Calculated properties

Q: What does GGA-PBEsol give for orthorhombic HfSi₂O₆ (space group C222)?
A: The volume is 17 Å³/atom.

Task: estimate the SevenNet-0 (machine-learned potential) result for tetragonal SrHfO₃ (space group P4/mbm).
Answer: energy of formation -3.4 eV/atom
Measurements on SrHfO3 (monoclinic) find a formation enthalpy of -1783.6 kJ/mol (298 K).

Task: estimate the SevenNet-0+D3(BJ) (machine-learned potential) result for B3 MgS (ε_[111] = +0.75%, uniaxial) (remark: without LO-TO splitting).
Answer: top optical phonon 309 cm-1
As measured, unstrained MgS (Fm-3m) has a highest zone-centre phonon of 240 cm⁻¹ (infrared spectroscopy).

Q: What does r2SCAN+D3(BJ) give for CuPt-ordered In₀.₅Ga₀.₅As (space group R3m) ((0001) biaxial strain, ε = +3%)?
A: The energy relative to the unstrained cell is 18.52 meV/atom and the mean in-plane stress, positive in tension is 3.761 GPa.

Task: estimate the GGA-PBE result for RuCo3 (space group P-6m2).
Answer: density 9.821 g/cm³, mean distance to the nearest neighbour 2.499 Å, lattice constant a 2.583 Å, lattice constant c 8.134 Å and mean distance from the Ru site to its 12 nearest neighbours 2.576 Å

Q: What does GGA-PBEsol give for orthorhombic ScPb₂NbO₆ (space group Amm2) ((001) biaxial strain, ε = -2%)?
A: The energy relative to the unstrained cell is 9.564 meV/atom and the mean in-plane stress, positive in tension is -5.444 GPa.

Q: What does RPBE give for rhombohedral Co₃Cu₃Sn₂ (space group R3m) (cell parameters taken from Co₃Au₃Sn₂)?
A: The density of states within about 0.2 eV of the Fermi level is 0.735 states/eV per atom, the spin polarisation near the Fermi level is -40.37 % and the largest spin moment on one atom is 1.624 μB.

Q: What does GGA-PBEsol give for monoclinic Cs₂PdI₂F₄ (space group C2/m)?
A: The hole mass (harmonic mean over directions) is 0.256 m_e.